| crystal | space group | system | experiment | method | remark | result |
|---|---|---|---|---|---|---|
| Ru3GaGe2 | Cmmm | - | - | r²SCAN | - | net moment 0.0 μB per atom |
| Li3Ni3TaO7 | R3 | - | - | r²SCAN+U+rVV10 | - | net moment 0.0 μB per atom |
| NbW2S5Cl | R3m, No. 160 | - | - | HSE06+D3 | - | net moment 0.0 μB per atom |
| Ga7Te10 | R32, No. 155 | - | - | r²SCAN+rVV10 | - | net moment 0.0 μB per atom |
| TlPt2S3 | P-3m1, No. 164 | - | - | HSE | - | calculated least direct gap 1.34 eV |
| InAl2P3 | Cmc21, No. 36 | - | - | r²SCAN | - | density 3.28 g/cm³; energy above competing phases 3 meV/atom; cohesive energy 3.91 eV/atom |
| TlZnInF6 | Pnma, No. 62 | - | - | r²SCAN | - | energy of formation -2.6 eV per atom |
| RbTlF4 | Pbcm, No. 57 | - | RbTlF4 (Pca21): density 5.77 g/cm³ (measured density) | r²SCAN | - | density 5.58 g/cm³; energy above competing phases -2 meV/atom; cohesive energy 3.46 eV/atom |
| Ta2FeOsAl2 (20-1) surface | C2/m, No. 12 | - | - | r²SCAN | - | surface energy 2.6 J/m² |
| Pd6B | Pmn21, No. 31 | - | - | r²SCAN | - | density 11.03 g/cm³; energy above competing phases 42 meV/atom; cohesive energy 4.56 eV/atom; states at Fermi level 0.54 per eV per atom |
| Ti2GeSi3 | C2 | (130) surface | - | r²SCAN | on the TiGeSi side of (130), with the saddle 0.61 eV below the gas | barrier to splitting gaseous H2O in r2SCAN 0.00 eV |
| ZnGa2P4H4 | I-4, No. 82 | carriers: holes | - | HSE | - | hole mass in HSE06, in the lightest direction 0.63 mₑ; hole mass in HSE06, in the heaviest direction 0.73 mₑ; assured density-of-states mass of the holes in HSE06 0.96 mₑ; complexity factor of the holes in HSE06 1.7; assured complexity factor of the holes in HSE06 1.7; least vertical distance from the holes' band to the next, near its edge, in HSE06 0.04 eV |
| PbO2 | Pnma, No. 62 | - | PbO2 (P42/mnm): volume 13.87 Å³/atom (diffraction) | r²SCAN | - | volume 14 Å³ per atom |
| Nd4Te3 | I-43d, No. 220 | - | - | r²SCAN+rVV10 | - | energy of formation -1.4 eV per atom |
| Be3CrO6 | P-421m | (001) surface | - | HSE06, as a correction to r²SCAN+rVV10 | - | ionisation energy by HSE06 10.00 eV; electron affinity by HSE06 at the most stable face 5.94 eV |
| ErPdGa2 (010) surface | Cmcm, No. 63 | - | - | r²SCAN | - | surface energy 1.3 J/m² |
| In2Ga7AlAs10 | P1, No. 1 | - | - | HSE | - | calculated least direct gap 1.32 eV; calculated band gap with spin-orbit coupling 1.20 eV |
| InN | F-43m, No. 216 | - | InN (P63mc): formation enthalpy -4.1 kcal/mol (298.15 K) | HSE | - | energy of formation 0.1 eV per atom |
| RbBiO3 | Fd-3m, No. 227 | - | - | r²SCAN | - | energy of formation -1.2 eV per atom |
| Li15Mg3N7 | P3m1, No. 156 | - | - | r²SCAN | - | net moment 0.0 μB per atom |
| TlTaO3 | P4mm, No. 99 | - | - | HSE | - | calculated band gap 1.6 eV |
| Ba2BiI | C2/c | - | - | r²SCAN+rVV10 | - | energy of formation -1.6 eV per atom |
| LiBa2ScSi2 | P-4m2, No. 115 | - | - | r²SCAN | - | net moment 0.0 μB per atom |
| Cs2MgBr4 | I4/mmm, No. 139 | - | - | r²SCAN | - | bulk modulus 17 GPa |
| Dy2Pt2O7 | Fd-3m, No. 227 | - | - | HSE | 4f levels left out | calculated band gap 3.1 eV |
| Ba3Ni17Ga10 (0001) surface | P-3m1, No. 164 | - | - | r²SCAN | - | surface energy 0.8 J/m² |
| Co8Ni13B6Sb2 | Fm-3m, No. 225 | - | - | r²SCAN | - | bulk modulus 236 GPa |
| Ti3V2As3 (10-12) surface | P63/mcm, No. 193 | - | - | r²SCAN+rVV10 | - | work function 4.2 eV |
| Cs3LiGe4O10 | P-421m, No. 113 | - | - | HSE | - | volume 20 Å³ per atom |
| NaLi3Ca2Zr2F16 | P-4, No. 81 | - | - | HSE | - | density 3.51 g/cm³; energy above competing phases 15 meV/atom |
| GdSAt | Pmmn, No. 59 | - | - | HSE | - | calculated least direct gap 3.17 eV |
| Cu2MgGeSe4 | I-42m | interstitial H | - | r²SCAN+rVV10, against HSE06's band edges | - | formation energy of interstitial H⁺ at the valence-band top 1.12 eV |